Computed values

Crystal & Space group & System & Theory & Remark & Result & observed \\
\hline
ordered Zr$_{0.5}$Ti$_{0.5}$Se$_2$ & - & niobium substituting for titanium (Nb$_{\mathrm{Ti}}$) in a sheet, with 25% niobium & PBE & - & work function 5.24 eV & - \\
GaBSb$_2$ & R3m, No. 160 & (11$\bar{2}$0) surface, 6.1 Å thick film & PET-OMAD-S (machine-learned potential) & - & surface energy 0.46 J/m2 & - \\
4H-Ge & P6$_3$/mmc, No. 194 & (0001) surface, 13.3 Å layer with hydrogen surface passivation & RPBE & doubtful: the gap is so narrow that the bands may be crossed or inverted & calculated band gap 0.13 eV & - \\
vacancy-ordered double perovskite Cs$_2$SnCl$_6$ & - & - & HSE06@PBE & - & calculated widest gap near the Fermi level 4.053 eV; calculated gap between filled and empty levels 4.053 eV & optical gap 4.39 eV (powder, UV-vis absorption edge) \\
YSc$_2$InN$_4$ & P2/m, No. 10 & neutral yttrium-on-indium antisite (Y$_{\mathrm{In}}$), 32-atom supercell & HSE06 & - & calculated widest gap near the Fermi level 1.681 eV; calculated gap between filled and empty levels 1.681 eV & - \\
Pr$_2$Ni$_2$I & P6$_3$/mmc, No. 194 & - & PBE & - & density of states within about 0.4 eV of the Fermi level 2.782 states/eV per atom; spin polarisation near the Fermi level 73.62 %; largest spin moment on one atom 2.276 μB & - \\
Li$_8$CeO$_6$ & R$\bar{3}$, No. 148 & neutral lithium vacancy (V$_{\mathrm{Li}}$) (3-fold site), 30-atom cell, chemical potentials of the pure elements & r²SCAN & doubtful: it includes the strain energy of another functional's geometry & defect formation energy 4.30 eV & - \\
BaGeO$_3$ & P2$_1$2$_1$2$_1$, No. 19 & (001) surface, 19.3 Å thick film & SevenNet-0 (machine-learned potential) & - & surface energy 0.39 J/m2 & - \\
Ir$_3$SnO$_8$ & P2/m, No. 10 & neutral interstitial hydrogen (H$_{\mathrm{i}}$), 24-atom cell, chemical potentials of the pure elements & MACE-MPA-0 (machine-learned potential) & - & defect formation energy -0.24 eV & - \\
CdAl2S4 & I41/amd & Cl substituting for S, 1 in 16 & vdW-DF & doubtful: it includes the strain energy of another functional's geometry & substitution energy 1.05 eV & - \\
MgZnO2 & Pmc21 & Al substituting for Mg, 1 in 8 & PBEsol & - & lattice constant a 3.266 Å; lattice constant b 5.605 Å; lattice constant c 5.186 Å; mean distance from the doped site to its 4 nearest neighbours 1.803 Å; change in volume per atom 0.104 % & - \\
Pb$_3$Sn$_2$SSe$_4$ & R3m, No. 160 & - & MACE-MPA-0 (machine-learned potential) & - & elastic constant C44 31.36 GPa; Poisson's ratio (Hill average) 0.303; longitudinal speed of sound in a polycrystal 3.229 km/s; transverse speed of sound in a polycrystal 1.717 km/s; elastic Debye temperature 186.7 K & - \\
zincblende ScN & - & lead substituting for scandium (Pb$_{\mathrm{Sc}}$), 1/16 substitution & PBEsol & - & substitution energy 5.48 eV & - \\
SnPt2S2Se4 & C2 & - & PET-MAD-S 1.6+D3(BJ) (machine-learned potential) & - & volume 22.4 Å³/atom & - \\
HgMg5S4Se2 & Cm & - & PBE & - & mean electron mass 0.22 m_e & - \\
SrPbTi$_2$O$_6$ & P4mm, No. 99 & tantalum substituting for titanium (Ta$_{\mathrm{Ti}}$), with 12.5% tantalum & vdW-DF-C09 & doubtful & net spin moment of the cell 0.037 μB; largest spin moment on one atom 0.006 μB & - \\
beta-FeB & Pnma & (010) surface, 8.8 Å film & RPBE & - & work function 4.72 eV & FeB (Pnma): work function 3.6 eV \\
B$_4$P$_2$AsSb & Pmm2, No. 25 & - & r²SCAN & - & volume 13.6 Å³/atom & - \\
Ti$_2$CGe MAX phase & - & neutral titanium vacancy (V$_{\mathrm{Ti}}$), 32-atom supercell & r²SCAN & - & mean outward shift of the defect site's first shell of neighbours 0.087 Å; largest shift of a host atom 0.088 Å & - \\
SrSnO$_3$ & Imma, No. 74 & - & HSE06@PBE & - & calculated widest gap near the Fermi level 3.433 eV; calculated gap between filled and empty levels 3.433 eV & SrSnO3 (perovskite, Pnma): optical gap 4.06 eV \\
Ba2BiTaO6 & Pm & neutral O interstitial, 30-atom cell, from the pure elements & revPBE & doubtful: it includes the strain energy of another functional's geometry & defect formation energy -0.37 eV & - \\
YScAl$_2$N$_4$ & R$\bar{3}$m, No. 166 & neutral scandium vacancy (V$_{\mathrm{Sc}}$), 32-atom cell, chemical potentials of the pure elements & vdW-DF-C09 & doubtful: it includes the strain energy of another functional's geometry & defect formation energy 9.81 eV & - \\
Sr & Fm$\bar{3}$m, No. 225 & - & PBE & - & lattice constant a 6.015 Å & a = 6.05 Å (fcc) \\
Au1 Cr1 S2 & R-3m, #166 & neutral Au monovacancy, 28-atom cell, from the pure elements & SevenNet-l3i5 (machine-learned potential) & - & defect formation energy 0.21 eV & - \\